formula  space group  case  expt.  method  result
Zr₂NO  R-3m, No. 166  under 7.5 GPa pressure  -  PBEsol  lattice parameter a 3.183 angstrom; lattice constant c 15.66 angstrom; D_calc 7.699 g cm⁻³; average nearest-neighbour interatomic distance 2.232 angstrom
tetragonal Mo₂B  I4/mcm, No. 140  (001) biaxial strain, ε = -1%  unstrained Mo2B (I4/mcm): a = 5.543, c = 4.735 Å (experimental value quoted from Kiessling); unstrained Mo2B (tetragonal, I4/mcm): density = 9.31 g/cm³ (theoretical density)  r2SCAN  lattice parameter a 5.490 angstrom; lattice constant c 4.798 angstrom; D_calc 9.312 g cm⁻³; average nearest-neighbour interatomic distance 2.365 angstrom; distance from molybdenum to the closest atom in its first coordination shell 2.365 angstrom; longest center-to-vertex distance in the Mo coordination polyhedron 3.037 angstrom
KLi₂BN₂  I4/mmm, No. 139  (110) biaxial strain, ε = +1.5%  -  LDA  lattice parameter a 3.847 angstrom; lattice constant c 9.128 angstrom; D_calc 2.257 g cm⁻³; average nearest-neighbour interatomic distance 1.832 angstrom; distance from nitrogen to the closest atom in its first coordination shell 1.339 angstrom; longest center-to-vertex distance in the N coordination polyhedron 1.339 angstrom
hexagonal YAlO₃  P6₃/mmc, No. 194  (11-20) biaxial strain, ε = +1.5%  unstrained YAlO3 (P63/mmc): a = 3.68, c = 10.52 Å (diffraction); unstrained YAlO3 (perovskite, Pnma): density = 5.37 g/cm³ (single crystal)  PBE  lattice parameter a 3.503 angstrom; lattice constant c 11.64 angstrom; D_calc 4.467 g cm⁻³; average nearest-neighbour interatomic distance 1.956 angstrom; distance from oxygen to the closest atom in its first coordination shell 1.840 angstrom; longest center-to-vertex distance in the O coordination polyhedron 2.042 angstrom
Ag3Cu3Sn2  Pmm2  -1% biaxial strain in the (100) plane  -  PBEsol  lattice parameter a 4.541 angstrom; cell length b 5.743 angstrom; lattice constant c 4.908 angstrom; D_calc 9.752 g cm⁻³; average nearest-neighbour interatomic distance 2.722 angstrom; distance from tin to the closest atom in its first coordination shell 2.699 angstrom
Nb₄CrCN₄  R3m, No. 160  -  -  PBE  lattice parameter a 3.115 angstrom; lattice constant c 37.61 angstrom; D_calc 7.750 g cm⁻³; average nearest-neighbour interatomic distance 2.165 angstrom
Cu₂ZnO₄  I4₁/amd, No. 141  -  -  LDA  lattice parameter a 5.378 angstrom; lattice constant c 10.07 angstrom; D_calc 5.852 g cm⁻³; average nearest-neighbour interatomic distance 1.839 angstrom
PbGe₂C  P3m1, No. 156  -  -  rev-vdW-DF2  lattice parameter a 3.243 angstrom; lattice constant c 8.841 angstrom; D_calc 7.518 g cm⁻³; average nearest-neighbour interatomic distance 2.215 angstrom; distance from lead to the closest atom in its first coordination shell 2.896 angstrom; longest center-to-vertex distance in the Pb coordination polyhedron 3.243 angstrom
Ti₄CN₃  Cmmm, No. 65  -  -  PBEsol  lattice parameter a 5.984 angstrom; cell length b 8.458 angstrom; lattice constant c 2.986 angstrom; D_calc 5.394 g cm⁻³; average nearest-neighbour interatomic distance 2.107 angstrom; distance from carbon to the closest atom in its first coordination shell 2.097 angstrom
Ge₆CoNiAs₆  P2₁, No. 4  -  -  PBE  lattice parameter a 6.412 angstrom; cell length b 6.163 angstrom; lattice constant c 13.74 angstrom; angle β between the conventional lattice vectors a and c 90.30 deg
HfSn₃S₈  R-3m, No. 166  -  -  PBEsol  lattice parameter a 7.321 angstrom; lattice constant c 17.80 angstrom; D_calc 4.769 g cm⁻³; average nearest-neighbour interatomic distance 2.559 angstrom; distance from tin to the closest atom in its first coordination shell 2.563 angstrom; longest center-to-vertex distance in the Sn coordination polyhedron 2.576 angstrom
Fe3N  P6322  -2% biaxial strain in the (11-20) plane  unstrained Fe3N (P6322): a = 4.716, c = 4.394 Å (diffraction), density = 7.36 g/cm³  PBEsol  lattice parameter a 4.532 angstrom; lattice constant c 4.179 angstrom; D_calc 7.959 g cm⁻³; average nearest-neighbour interatomic distance 1.861 angstrom; distance from iron to the closest atom in its first coordination shell 1.858 angstrom; longest center-to-vertex distance in the Fe coordination polyhedron 1.885 angstrom
Ga₃PAs₂  Cm, No. 8  ordered Cm structure  -  r2SCAN  lattice parameter a 6.849 angstrom; cell length b 11.86 angstrom; lattice constant c 6.850 angstrom; D_calc 4.937 g cm⁻³; average nearest-neighbour interatomic distance 2.398 angstrom; angle β between the conventional lattice vectors a and c 109.5 deg
BiRuO₃  P4mm, No. 99  -  -  PBEsol  lattice parameter a 4.042 angstrom; lattice constant c 3.844 angstrom; D_calc 9.467 g cm⁻³; average nearest-neighbour interatomic distance 2.057 angstrom
Ni₂GeAs  Pmmn, No. 59  -  -  PBE  lattice parameter a 3.671 angstrom; cell length b 4.979 angstrom; lattice constant c 6.241 angstrom
FeBr2  -  sheet  -  PBEsol  lattice parameter a 3.623 angstrom; average nearest-neighbour interatomic distance 2.572 angstrom; vertical distance between the top and bottom atoms 2.992 angstrom; distance from iron to the closest atom in its first coordination shell 2.572 angstrom; longest center-to-vertex distance in the Fe coordination polyhedron 2.572 angstrom